With PBE+D3(BJ), we obtain for CdCl2-type NiCl2 (R-3m) (-4.5% biaxial strain in the (0001) plane, other dimensions held) a net magnetic moment of 0.67 μB per atom. Calculations on AlB3N4 (Pm) (+1% uniaxial strain along [100]) with GFN1-xTB (tight binding) (remark: doubtful) yield a hole mass (harmonic mean over directions) of 1.337 m_e. With GGA-PBEsol, we obtain for Al2GaInO6 (Cm) (-3% uniaxial strain along [100]) an energy relative to the unstrained cell of 4.454 meV/atom and a uniaxial stress, positive in tension of -3.935 GPa. With PET-OMat-S (machine-learned potential), we obtain for PbGe2C3 (P3m1) an elastic constant C44 of 82.61 GPa, a Poisson's ratio (Hill average) of 0.208, a longitudinal speed of sound in a polycrystal of 5.857 km/s, a transverse speed of sound in a polycrystal of 3.556 km/s and an elastic Debye temperature of 481.5 K. With PW91, we obtain for L10 NiFe (P4/mmm) (at 20 GPa) a volume of 10.4 Å³ per atom. As measured, NiFe (P4/mmm) at ambient pressure has a volume of 11.49 Å³/atom (diffraction). With r²SCAN, we obtain for alpha-Ti (P63/mmc) a lowest optical phonon at the zone centre (negative if imaginary) of 149.6 cm⁻¹. Calculations on VNiCu (Imm2) (+3% uniaxial strain along [001]) with vdW-DF-cx (remark: doubtful: it includes the strain energy of another functional's geometry) yield an energy relative to the unstrained cell of 7.230 meV/atom. With rVV10, we obtain for TiSnPb2S6 (Pm) a volume of 26.1 Å³ per atom. With GGA-PBE, we obtain for Pt2Si3 (P63/mmc) (+2.4% biaxial strain in the (0001) plane) (remark: without LO-TO splitting) a highest zone-center phonon frequency of 322 cm⁻¹. Calculations on CdF2 (Pnma) with MACE-MPA-0 (machine-learned potential) yield a volume of 12.8 Å³ per atom. In experiments on CdF2 (Fm-3m), the volume is 13.03 Å³/atom (diffraction). Calculations on SnSi7C8 (P3m1) with GLLB-SC yield a calculated smallest direct gap of 3.100 eV. Calculations on NbAgS3 (R3c) with r²SCAN yield a mean electron effective mass of 0.72 electron masses. With GGA-PBEsol, we obtain for Ge-II (remark: doubtful: it includes the strain energy of another functional's geometry) an energy relative to the P43212 structure of 52.70 meV/atom. Calculations on Mo3CrN4 (C2/m) (at 15 GPa) with HSEsol yield a net magnetic moment of 0.00 μB per atom. With PBE+D3(BJ), we obtain for ReMo3S8 (Imm2) (-1.2% uniaxial strain along [100]) a calculated band gap of 0.00 eV. Calculations on Nb2CN (R-3m) (-1.5% biaxial strain in the (10-10) plane) with GGA-PBEsol yield a volume of 10.6 Å³ per atom.